Computed values

WCo2Al (Fm-3m), spins ferromagnetic by DFT (PBEsol) → largest spin moment on one atom 0.830 μB
V4Sb2O9 (Pbam) by r2SCAN meta-GGA → largest spin moment on one atom 1.920 μB
rutile NiF<sub>2</sub>, +1.6% biaxial strain in the (001) plane by PBE+U → largest spin moment on one atom 1.770 μB [lab value: unstrained NiF2 (P42/mnm): ordered moment = 1.99 μB (for Ni, at a low temperature)]
GaFeO3 (R32), +1.2% biaxial strain in the (11-20) plane by DFT (PBE) (remark: not the ground state) → largest spin moment on one atom 4.033 μB, energy relative to the unstrained cell 2.619 meV/atom, mean in-plane stress, positive in tension 3.434 GPa [lab value: unstrained GaFeO3 (Pna21): ordered moment = 4.5 μB (for Fe, Fe2 site)]
MnCoC<sub>2</sub>O<sub>6</sub> (R-3, No. 148), -1.5% biaxial strain in the (0001) plane by DFT (PBE) → largest spin moment on one atom 4.459 μB, energy relative to the unstrained cell 3.789 meV/atom, mean in-plane stress, positive in tension -3.596 GPa
CrPCl, sheet by HSEsol → largest spin moment on one atom 2.856 μB
VF<sub>3</sub> (R-3c, No. 167) by DFT (PBE) → largest spin moment on one atom 1.880 μB
AgCrS<sub>2</sub> (C2/m, No. 12), +2.4% biaxial strain in the (001) plane by DFT (PBE) → largest spin moment on one atom 2.494 μB [lab value: unstrained AgCrS2 (R3m): ordered moment = 2.66 μB (for Cr, 1.5 K, neutron powder diffraction)]
KLiMn<sub>3</sub>O<sub>6</sub> (C2, No. 5), at 12 GPa by r2SCAN meta-GGA → largest spin moment on one atom 3.564 μB
NaCrP<sub>2</sub>S<sub>7</sub> (C2, No. 5), +2.4% biaxial strain in the (001) plane, other dimensions held by DFT (PBE) → largest spin moment on one atom 2.825 μB, energy relative to the unstrained cell 5.243 meV/atom, mean in-plane stress, positive in tension 1.446 GPa
Cu<sub>2</sub>CoSnS<sub>4</sub> (Fmm2, No. 42), +2% uniaxial strain along [001] by mBJ → largest spin moment on one atom 2.391 μB
CoRh2O4 (Fd-3m) by DFT (PBE) → largest spin moment on one atom 2.264 μB [lab value: ordered moment = 3.11 μB (cubic spinel, for Co, 4 K, neutron powder diffraction)]
K3NaCrCl6 (R-3m), at 8 GPa by HSE06 hybrid DFT (remark: doubtful: the run may have ended in a false, metastable or unconverged electronic or spin state) → largest spin moment on one atom 3.799 μB
FeHI (P63/mmc) by DFT (PBE) (remark: not the ground state; doubtful) → largest spin moment on one atom 2.733 μB
MgVGeO<sub>5</sub> (P-1, No. 2) by PBE+U → largest spin moment on one atom 1.030 μB
Fe<sub>11</sub>CuO<sub>16</sub> (C2, No. 5) by PBE+U → largest spin moment on one atom 4.280 μB